First-principles data

## KNbO3 (space group Amm2)
r²SCAN+rVV10 results
calculated VBM–CBM gap: 2.41 eV

## sodium hydrogen cyanamide (NaCN2H) (space group Pbcm, orthorhombic)
an optimally tuned hybrid results
calculated VBM–CBM gap: 7.70 eV

## TlSnS3 (space group P-1)
r²SCAN results
calculated VBM–CBM gap: 1.50 eV

## TiS3 (space group P21/m)
QSGW results
calculated VBM–CBM gap: 1.22 eV
measured: band gap 1.0 eV

## thallium indium sulfide (TlIn5S6) (space group P21/m, monoclinic)
HSE results
calculated VBM–CBM gap: 1.72 eV

## laihunite (Fe3Si2O8)
HSE results
calculated VBM–CBM gap: 1.41 eV

## 2H-tungsten disulfide (space group P63/mmc, hexagonal)
r²SCAN+D4 results
calculated VBM–CBM gap: 1.18 eV
measured: band gap 1.4 eV (bulk, indirect)

## Li3PS4 (space group I-42m)
HSE results
calculated VBM–CBM gap: 4.05 eV

## ordered Zr0.2Ti0.8C (space group I4/m, tetragonal)
r²SCAN results
calculated VBM–CBM gap: 0.00 eV

## samarium yttrium oxide (Sm11Y5O24) (space group P1, triclinic)
DD-r²SCANH results
remark: 4f levels left out
calculated VBM–CBM gap: 6.43 eV

## zirconium zinc silicide (Zr6Zn23Si) (space group Fm-3m, cubic)
r²SCAN results
calculated VBM–CBM gap: 0.00 eV

## strontium aluminum oxide (Sr2Al2O5) (space group Ima2, orthorhombic)
DD-r²SCANH with spin-orbit coupling results
calculated VBM–CBM gap: 6.08 eV

## ordered ZnSe0.75S0.25 (space group I-42m, tetragonal)
HSE results
calculated VBM–CBM gap: 2.53 eV

## Sr2OCl2 (space group Ibam, orthorhombic)
HSE results
calculated VBM–CBM gap: 4.96 eV

## praseodymium copper sulfide (PrCuS2) (space group P21/c, monoclinic)
HSE results
remark: 4f levels left out
calculated VBM–CBM gap: 2.05 eV

## yttrium telluride (Y3Te2) (space group C2/m, monoclinic)
r²SCAN+rVV10 results
calculated VBM–CBM gap: 0.00 eV

## ordered InAs0.5P0.5 (space group P-4m2, tetragonal)
r²SCANh results
calculated VBM–CBM gap: 0.99 eV

## NaSnSbTe3 (space group P3m1)
HSE results
calculated VBM–CBM gap: 0.75 eV

## potassium cadmium phosphide (KCdP) (space group P4/nmm, tetragonal)
HSE results
calculated VBM–CBM gap: 1.27 eV

## strontium aluminum phosphide (Sr3Al2P4) (space group C2/c, monoclinic)
DD-r²SCANH with spin-orbit coupling results
calculated VBM–CBM gap: 2.25 eV

## In3PTe3 (space group Pmn21), start: r²SCAN
GW (G0W0 from r²SCAN) results
calculated VBM–CBM gap: 0.69 eV

## 4H-zinc sulphide (space group P63mc, hexagonal)
an optimally tuned hybrid with spin-orbit coupling results
calculated VBM–CBM gap: 4.05 eV
measured: band gap 3.85 eV (4H)

## zinc beryllium sulfide (Zn3BeS4) (space group I-42m, tetragonal)
DD-r²SCANH with spin-orbit coupling results
calculated VBM–CBM gap: 4.60 eV

## Al6C3N2 (space group R-3m, rhombohedral)
HSE results
calculated VBM–CBM gap: 2.45 eV

## La16Bi16O47Se (space group P1, triclinic)
B3LYP results
calculated VBM–CBM gap: 4.23 eV

## BiCdSe2Br (space group Pnma, orthorhombic)
r²SCAN+rVV10 results
calculated VBM–CBM gap: 1.83 eV

## bismuth tungstate (Bi2WO6) (space group Pca21, orthorhombic)
G0W0 with spin-orbit coupling results
calculated VBM–CBM gap: 3.58 eV

## aluminum tantalum nitride (AlTa11N12) (space group R32, rhombohedral)
r²SCAN results
calculated VBM–CBM gap: 0.00 eV

## La-Zn compound La2Zn17 (space group R-3m, rhombohedral)
r²SCAN results
calculated VBM–CBM gap: 0.00 eV

## LaZrSbO6 (space group P312, trigonal)
HSE results
calculated VBM–CBM gap: 5.06 eV

## Pr2SeS2 (space group P-3m1, trigonal)
HSE results
remark: 4f levels left out
calculated VBM–CBM gap: 2.75 eV

## La-Mg-Tl compound LaMgTl (space group P-62m, hexagonal)
r²SCAN results
calculated VBM–CBM gap: 0.00 eV